DFT results

CaCs<sub>2</sub>Cl<sub>2</sub>I<sub>2</sub> (I4/mmm, tetragonal), +3% strain along [100], no Poisson relaxation / r2SCAN+D3(BJ)-ATM+SOC / theoretical E<sub>g</sub>^dir 4.643 eV
γ-Sr<sub>2</sub>GeSe<sub>4</sub>, -0.75% (001) biaxial strain / GGA-PBEsol / static k value 12.3
AlLaSeS (Pm, monoclinic), -0.8% (001) biaxial strain / PET-OMAD-S (machine-learned potential) / strain energy E<sub>s</sub> 1.006 meV per atom / mean in-plane stress (negative in compression) -0.880 GPa
IrPtGe (iridium platinum germanide) (F-43m, cubic) / PET-OMat-S (machine-learned potential) / lowest zone-centre optic mode frequency (negative when imaginary) 153.9 cm⁻¹
AlB<sub>2</sub>N<sub>2</sub>P (I-4m2, tetragonal), -1.5% axial strain in the [110] direction / sX-LDA / theoretical E<sub>g</sub>^dir 1.873 eV
MgCdZnTe<sub>3</sub> (magnesium cadmium zinc telluride) (R3m, rhombohedral) / GW (G₀W₀@r2SCAN) / theoretical E<sub>g</sub> 2.23 eV
B2 PdMn (Pm-3m, cubic), -2.4% (001) biaxial strain / rev-vdW-DF2 (remark: not the ground state) / average DOS within approximately ±0.2 eV of the Fermi level 0.550 states/eV per atom / mean Fermi velocity ⟨v<sub>F</sub>⟩ 4.731 10⁵ m/s / spin polarization ratio near the Fermi energy -54.41 % / highest spin moment of any atom 3.911 Bohr magnetons; vs expt.: unstrained PdMn (CuAuI type, P4/mmm): ordered moment = 4.4 μB (for Mn, 298 K, neutron diffraction)
KGeSb (P3m1, trigonal) / r²SCAN / volume per atom 31.9 A^3/atom
L12 Fe3Ga (Pm-3m), +2% biaxial strain in the (001) plane / HSE / theoretical E<sub>g</sub> 0.00 eV
NbTiGe (niobium titanium germanide) (I4/mmm, tetragonal) / MACE-MPA-0 (machine-learned potential) (remark: without LO-TO splitting) / ω<sub>max</sub>(Γ) 330 cm⁻¹
TaNbGe (tantalum niobium germanide) (Fmmm, orthorhombic), +2% strain along [001], no Poisson relaxation / SevenNet-0 (machine-learned potential) / strain energy E<sub>s</sub> 4.499 meV per atom / tension-positive uniaxial stress 4.087 GPa
Y<sub>3</sub>InO (yttrium indium oxide) (Pm-3m, cubic) / HSE12s / theoretical E<sub>g</sub> 0.00 eV
TiNaKRbOF<sub>5</sub> (Imm2, orthorhombic) / AM05 / direction-averaged hole mass m<sub>h</sub> (harmonic mean) 4.149 m0
TaC<sub>2</sub> (tantalum carbide) (P6/mmm, hexagonal), fixed TaB<sub>2</sub> cell / r²SCAN / average DOS within approximately ±0.2 eV of the Fermi level 0.459 states/eV per atom / mean Fermi velocity ⟨v<sub>F</sub>⟩ 8.259 10⁵ m/s
intermetallic NbRu<sub>3</sub> (P6<sub>3</sub>/mmc, hexagonal) / MS0 / volume per atom 14.4 A^3/atom
Al<sub>5</sub>In<sub>2</sub>Sb<sub>4</sub>As<sub>3</sub> (R3m, rhombohedral), at a pressure of 3 GPa / LC-ωPBE+SOC / volume per atom 25.8 A^3/atom
intermetallic Pd<sub>2</sub>AgAl (P4/mmm, tetragonal) / MS-B86bl / volume per atom 15.0 A^3/atom
zinc-blende HgSe (F-43m), +2% biaxial strain in the (110) plane / r²SCAN / ρ 7.706 g/cm³ / average nearest-neighbor distance 2.695 Å / shortest Se–X distance (X in the first shell) 2.695 Å / longest Se bond length in the first coordination shell 2.698 Å / (110) out-of-plane strain -2.037 %; vs expt.: unstrained HgSe (F-43m): density = 8.25 g/cm³ (300 K)
AgRhS<sub>2</sub> (silver rhodium sulfide) (P-3m1, trigonal), fixed NaRhS<sub>2</sub> cell / HSE / theoretical E<sub>g</sub>^dir 1.374 eV
K3NaC4N4 (Pm) / r²SCAN (remark: doubtful: the cell and its end members may not have kept one structure) / mixing enthalpy with respect to Pnma KCN and Pnma NaCN 5.036 meV per atom
Zn<sub>3</sub>SnSe<sub>2</sub>Te<sub>2</sub> (Amm2, orthorhombic) / HSE / theoretical E<sub>g</sub>^dir 1.996 eV / direction-averaged hole mass m<sub>h</sub> (harmonic mean) 0.469 m0
CdHgTe<sub>2</sub> (cadmium mercury telluride) (Pmc2<sub>1</sub>, orthorhombic) / Stillinger-Weber (force field) / volume per atom 33.8 A^3/atom
intermetallic HfTaGa (Fmmm, orthorhombic) / HSE / volume per atom 18.1 A^3/atom
Co<sub>3</sub>FeCa<sub>2</sub>Si<sub>2</sub>P<sub>2</sub> (C2, monoclinic), +1.2% (001) biaxial strain / r²SCAN / volume per atom 14.5 A^3/atom
coesite (SiO<sub>2</sub>), +1% (010) biaxial strain / B3LYP / theoretical E<sub>g</sub>^dir 8.117 eV; vs expt.: unstrained SiO2 (P42/mnm): optical gap = 8.75 eV (single crystal, 290 K, optical absorption threshold)
SrBaSe2O8 (P-3m1) / r²SCAN (remark: doubtful) / direction-averaged hole mass m<sub>h</sub> (harmonic mean) 3.064 m0
intermetallic CaRh<sub>2</sub>Sn<sub>2</sub> (Fmmm, orthorhombic) / optPBE-vdW / volume per atom 22.3 A^3/atom
LiO<sub>8</sub> (lithium oxide) (Cm, monoclinic), +4.5% shear, axes [010] and [100] / GGA-PBEsol (remark: doubtful: the cells may differ in a second way, such as a distortion that only some of them made, so their differences needn't come from the stated change) / average DOS within approximately ±0.2 eV of the Fermi level 0.290 states/eV per atom / strain energy E<sub>s</sub> 1.728 meV per atom / shear stress τ 1.170 GPa
RuNiGaSi (ruthenium nickel gallium silicide) (Pmmm, orthorhombic) / WC / average DOS within approximately ±0.2 eV of the Fermi level 0.530 states/eV per atom / mean Fermi velocity ⟨v<sub>F</sub>⟩ 3.961 10⁵ m/s
HfTa<sub>2</sub>N (hafnium tantalum nitride) (P4/nmm, tetragonal), at a pressure of 2 GPa / r2SCAN+D3(BJ) / average DOS within approximately ±0.2 eV of the Fermi level 0.610 states/eV per atom
Cd<sub>5</sub>SSe<sub>4</sub> (R3m, rhombohedral) / LDA / single-crystal elastic constant C13 46.45 GPa / single-crystal elastic constant C33 93.44 GPa / single-crystal elastic constant C44 13.54 GPa / Poisson's ratio ν<sub>H</sub> in the Hill approximation 0.382 / isotropic aggregate V<sub>P</sub> 3.845 km s⁻¹ / transverse sound velocity v<sub>t</sub> of the polycrystalline aggregate 1.682 km s⁻¹
Mg3Hf5Zr (Cm) / LDA (remark: doubtful: it includes the strain energy of another functional's geometry) / mixing enthalpy with respect to R-3m MgZr<sub>2</sub> and R-3m MgHf<sub>2</sub> 1.481 meV per atom